Calculated properties

Task: estimate the HSE06@PBE result for GeSi2O6 in C222, no. 21 ((001) in-plane biaxial strain of -1.5%, no out-of-plane cell relaxation).
Answer: calculated direct band gap 6.724 eV

Q: What does HSE06@PBE give for YInN2 in P21/m, no. 11 (-1.5% equibiaxial strain in (010))?
A: The calculated direct band gap is 1.840 eV.

Task: estimate the rev-vdW-DF2 result for Sc2InGaO6 in P-3m1.
Answer: calculated direct band gap 2.211 eV

Experimentally, unstrained SiC (cubic, F-43m) has a smallest direct gap of 6.0 eV (300 K).
Q: What does PBE give for 4H-carborundum in P63mc, no. 186 ((0001) in-plane biaxial strain of +2%, no out-of-plane cell relaxation)?
A: The calculated direct band gap is 3.312 eV.

Q: What does PBE give for ZrPtSi in F-43m (-1.5% biaxial strain in the (001) plane, other dimensions held)?
A: The calculated direct band gap is 1.849 eV.

Task: estimate the LDA result for zirconium orthogermanate in Cmmm, no. 65 (ε_[100] = +2%, uniaxial).
Answer: calculated direct band gap 1.232 eV

Q: What does HSE06@PBE give for In3GaTeSe3 in P3m1, no. 156?
A: The calculated direct band gap is 0.603 eV.

Q: What does PBEsol give for a two-dimensional structure of BaBrI?
A: The calculated direct band gap is 4.601 eV.

Q: What does RPBE give for Ag2TaNbO6 in P4/mmm?
A: The calculated direct band gap is 1.849 eV.

As measured, Cu2CdGeS4 (Pmn21) has a band gap of 2.05 eV (orthorhombic).
Q: What does PBE0 give for wurtzite-stannite Cu2CdGeS4 in Pmn21?
A: The calculated direct band gap is 2.449 eV.

Measurements on In0.5Ga0.5N (alloy, wurtzite, P63mc) find a band gap of 1.75 eV (film, 295 K, optical absorption).
Task: estimate the LDA result for InGaN2 in P3m1 (+2.4% shear strain between [0001] and [1-100]).
Answer: calculated direct band gap 0.471 eV

Q: What does r²SCAN give for a sheet of Sn3GeSe4?
A: The calculated direct band gap is 1.352 eV.